- Ta4ZnSnC2 (P-6m2, no. 187): SCAN density of states within about 0.2 eV of the Fermi level 0.513 states/eV per atom
- ScGe2 (Cmcm), -2.4% biaxial strain in the (001) plane: GGA-PBEsol density of states within about 0.2 eV of the Fermi level 0.365 states/eV per atom, energy relative to the unstrained cell 11.42 meV/atom, mean in-plane stress, positive in tension -4.450 GPa
- TaV5Rh2 (P-4m2, no. 115), -2% (001) biaxial strain: HSE06 (remark: doubtful: the average over energy may be far from the value at the Fermi level itself, and can even change the other way) density of states within about 0.2 eV of the Fermi level 0.308 states/eV per atom
- Ca3Au2AgTl3 (P-62m, no. 189), +3% (0001) biaxial strain: GGA-PBEsol (remark: doubtful) density of states within about 0.2 eV of the Fermi level 0.580 states/eV per atom, energy relative to the unstrained cell 12.17 meV/atom
- Au2CdPbS3Te (Cm): GGA-PBEsol (remark: doubtful: the cell's symmetry or starting geometry may have kept it from a lower structure) density of states within about 0.2 eV of the Fermi level 0.485 states/eV per atom, shear modulus (Hill average) 8.58 GPa, Young's modulus (Hill average) 24.55 GPa
- Ag7Cu (P4/mmm, no. 123), -2% (110) biaxial strain: vdW-DF-cx density of states within about 0.2 eV of the Fermi level 0.275 states/eV per atom
- CsCl-type PuSe: GGA-PBEsol density of states within about 0.2 eV of the Fermi level 1.934 states/eV per atom, mean Fermi velocity 0.951 10⁵ m/s, spin polarisation near the Fermi level 92.71 %, shear modulus (Hill average) 44.03 GPa, Young's modulus (Hill average) 112.1 GPa, elastic constant C11 142.0 GPa
- NaMg5 (P6/mmm, no. 191): LDA density of states within about 0.2 eV of the Fermi level 0.414 states/eV per atom
- Hf4NbN4 (I4/m, no. 87), under an applied pressure of 5 GPa: r²SCAN density of states within about 0.2 eV of the Fermi level 0.292 states/eV per atom
- Lu2FeO4 (I4/mmm): PBEsol+SOC density of states within about 0.2 eV of the Fermi level 0.288 states/eV per atom, largest spin moment on one atom 2.224 μB, largest orbital moment on one atom, in size 0.032 μB
- Nb2Mo2AgCu3 (P4mm, no. 99), +0.8% (001) biaxial strain: TM density of states within about 0.2 eV of the Fermi level 0.785 states/eV per atom
- CrAu3 (Pm-3m, no. 221): HSE06 density of states within about 0.2 eV of the Fermi level 0.251 states/eV per atom, spin polarisation near the Fermi level -35.02 %, largest spin moment on one atom 4.162 μB
- ZnPbSi4N2 (P-6m2, no. 187): HSE06 density of states within about 0.2 eV of the Fermi level 0.314 states/eV per atom
- Zr2Nb2Si3 (C2/m, no. 12): GGA-PBEsol density of states within about 0.2 eV of the Fermi level 0.446 states/eV per atom, shear modulus (Hill average) 69.27 GPa, Young's modulus (Hill average) 179.1 GPa, Poisson's ratio (Hill average) 0.293, longitudinal speed of sound in a polycrystal 6.227 km/s, transverse speed of sound in a polycrystal 3.371 km/s
- TiCl3, sheet: GGA-PBEsol density of states within about 0.2 eV of the Fermi level 0.641 states/eV per atom, spin polarisation near the Fermi level 99.81 %, largest spin moment on one atom 0.724 μB
- Co4Ga3Pb (P4/mmm): OFR2 density of states within about 0.2 eV of the Fermi level 0.528 states/eV per atom, spin polarisation near the Fermi level -19.17 %, largest spin moment on one atom 0.719 μB
- Nb2VNi (Ama2, no. 40), under uniaxial strain of -0.8% in the [010] direction: GGA-PBEsol density of states within about 0.2 eV of the Fermi level 1.338 states/eV per atom, energy relative to the unstrained cell 0.576 meV/atom, uniaxial stress, positive in tension -1.657 GPa
- CaIn2As (P4/mmm): AM05 density of states within about 0.2 eV of the Fermi level 0.390 states/eV per atom, mean Fermi velocity 7.966 10⁵ m/s
- NiTa2Se6 (C2/m, no. 12), under an applied pressure of 1.5 GPa: rVV10 density of states within about 0.2 eV of the Fermi level 0.203 states/eV per atom
- CaMgCo2Si2 (P-3m1, no. 164): GGA-PBEsol density of states within about 0.2 eV of the Fermi level 0.632 states/eV per atom, spin polarisation near the Fermi level -10.45 %, largest spin moment on one atom 0.245 μB
- Sn4CSi3 (Amm2, no. 38): revTPSS density of states within about 0.2 eV of the Fermi level 0.105 states/eV per atom
- Pb4HgTe5 (I4/mmm, no. 139), +2% (001) biaxial strain: vdW-DF-C09 (remark: doubtful: the average over energy may be far from the value at the Fermi level itself, and can even change the other way) density of states within about 0.2 eV of the Fermi level 0.175 states/eV per atom
- Al5NAs2Sb2 (Cm, no. 8), under an applied pressure of 1 GPa: r²SCAN density of states within about 0.2 eV of the Fermi level 0.065 states/eV per atom
- TaSn2S4Se2 (C2/m, no. 12): HSE06 density of states within about 0.2 eV of the Fermi level 0.194 states/eV per atom
- IrPtGe2Si2 (R-3m, no. 166): HSE06 density of states within about 0.2 eV of the Fermi level 0.164 states/eV per atom
- MnMo7 (P4/mmm, no. 123), +0.8% (100) biaxial strain: r²SCAN density of states within about 0.2 eV of the Fermi level 0.657 states/eV per atom, spin polarisation near the Fermi level 22.74 %, largest spin moment on one atom 2.975 μB
- Co2Pt2NiAl5 (Amm2): r²SCAN density of states within about 0.2 eV of the Fermi level 0.394 states/eV per atom, spin polarisation near the Fermi level -11.06 %, largest spin moment on one atom 1.011 μB
- AuGeSb (F-43m), +3% uniaxial strain along [110]: rev-vdW-DF2 density of states within about 0.2 eV of the Fermi level 0.297 states/eV per atom, mean Fermi velocity 7.547 10⁵ m/s, energy relative to the unstrained cell 1.905 meV/atom, uniaxial stress, positive in tension 1.009 GPa
- Pd2BiTe (P-6m2, no. 187), under uniaxial strain of -2.4% in the [1-100] direction: BLYP density of states within about 0.2 eV of the Fermi level 0.494 states/eV per atom, mean Fermi velocity 5.957 10⁵ m/s
- SrLaZn2Si2 (P-3m1), +2.25% biaxial strain in the (0001) plane, other dimensions held: SG4 density of states within about 0.2 eV of the Fermi level 0.427 states/eV per atom, energy relative to the unstrained cell 12.00 meV/atom, mean in-plane stress, positive in tension 3.781 GPa
- TiZr3Co4 (Pmmm, no. 47): BEEF-vdW density of states within about 0.2 eV of the Fermi level 1.132 states/eV per atom
- U2Pd2Sn (P4/mbm, no. 127): HSE06 density of states within about 0.2 eV of the Fermi level 0.584 states/eV per atom, spin polarisation near the Fermi level 7.49 %, largest spin moment on one atom 2.030 μB; vs experiment: ordered moment = 1.89 μB (for U)